{"formula": "STeW", "sg": "No. 187", "case": "(0001) plane strained biaxially by +1.2%", "xc": "PET-MAD-S 1.6+D3(BJ) (machine-learned potential)", "remark": "without LO-TO splitting", "highest-frequency Γ mode without LO–TO splitting [1/cm]": 404}
{"formula": "B2 MnPt", "sg": "Pm-3m", "xc": "PBEsol", "remark": "not the ground state; without LO-TO splitting", "highest-frequency Γ mode without LO–TO splitting [1/cm]": 207}
{"formula": "NaH", "sg": "Fm-3m", "observed": "highest zone-centre phonon = 500.3 cm⁻¹ (powder, zone-centre TO phonon)", "xc": "PBEsol", "remark": "without LO-TO splitting", "highest-frequency Γ mode without LO–TO splitting [1/cm]": 527}
{"formula": "Be", "sg": "No. 194", "case": "(0001) plane strained biaxially by +1.6%", "xc": "optB86b-vdW", "remark": "without LO-TO splitting", "highest-frequency Γ mode without LO–TO splitting [1/cm]": 676}